Pb5STe4 (I4/mmm), +2% biaxial strain in the (001) plane
functional: AM05
mean electron effective mass: 0.19 m_e

cubic MoNiSi (F-43m)
functional: DFT-PBE
net magnetic moment: 0.48 μB/atom

orthorhombic AuSn8Sb (C222), under biaxial strain of -0.8% in the (001) plane
functional: DFT-PBE
volume: 28.2 Å³/atom

CdZn3O4 (Pm), +2% uniaxial strain along [010]
functional: HSE06@PBE
theoretical smallest direct gap: 1.979 eV
measured: CdZn3O4 (alloy, P63mc): band gap 2.46 eV (film, near-band-edge luminescence)

rhombohedral double perovskite Ba2BiTaO6, +1.6% biaxial (0001) strain at constant perpendicular cell length
functional: SevenNet-0+D3(BJ) (machine-learned potential)
energy relative to the unstrained cell: 7.720 meV/atom
mean in-plane stress, positive in tension: 4.647 GPa

rhombohedral Li2TaAsO6 (R3)
functional: DFT-PBE
lattice constant a: 5.058 Å
lattice constant c: 13.30 Å
density: 6.183 g/cm³
mean distance to the nearest neighbour: 1.896 Å

shandite-type Ni3Sn2S2 (R-3m), +3% biaxial strain in the (11-20) plane
functional: DFT-PBE
density of states within about 0.2 eV of the Fermi level: 0.542 states/eV per atom

orthorhombic TiTaNbRu3 (Pmm2), 8 GPa
functional: DFT-PBE
density of states within about 0.4 eV of the Fermi level: 0.780 states/eV per atom